hcp cobalt by vdW-DF2 → c33 332 GPa, c44 76.0 GPa, c66 73.5 GPa [lab value: C33 358.1 GPa (hcp, single crystal, 298 K, adiabatic), C44 78.3 GPa (hexagonal, single crystal, 293 K), C66 71 GPa (hexagonal, single crystal)]
cubic titanium monocarbide by RPBE → c33 482 GPa, c44 166 GPa, c66 166 GPa [lab value: C44 175 GPa (cubic, single crystal, 298 K)]
ThOTe in P4/nmm by AM05 → volume 21.1 Å3/atom [lab value: volume 21.47 Å³/atom (diffraction)]
cubic cesium silver bismuth chloride by LDA → calculated minimum direct band gap 2.60 eV
lithium triniobate in P2₁/c, No. 14 by revPBE+D3 → high-frequency dielectric constant 5.57
pseudobrookite magnesium dititanate by HSE06 → calculated band gap 4.54 eV [lab value: band gap 3.4 eV (pseudobrookite)]
lithium cesium sulfate in Pnma, No. 62 by HSE06+D3 → volume 15.6 Å3/atom [lab value: volume 16.19 Å³/atom (diffraction)]
scacchite (manganese chloride) in R3̄m, No. 166 by PBE+U → volume 27.7 Å3/atom
Li₂SO₄·H₂O in P2₁, No. 4 by PBEsol → cell parameter a 5.491 Å, cell length b 4.802 Å, length of lattice vector c 8.178 Å, angle β between lattice vectors a and c 106.70 ° [lab value: a = 5.448, b = 4.834, c = 8.141 Å (single crystal, 90 K, single-crystal X-ray diffraction, on the paper's own axes)]
CsCl-type thallium(I) bromide, cell and ions relaxed in r2SCAN+rVV10 by DD-r²SCANH with spin-orbit coupling → calculated band gap 2.31 eV [lab value: band gap 2.68 eV (CsCl type, indirect)]
chalcopyrite ZnSnP2 in I-42d by B3LYP → static relative permittivity 12.6 [lab value: static permittivity 10 (chalcopyrite, 300 K)]
diamond (carbon) by HSE06+D3 → calculated band gap 5.36 eV [lab value: band gap 5.33 eV (diamond)]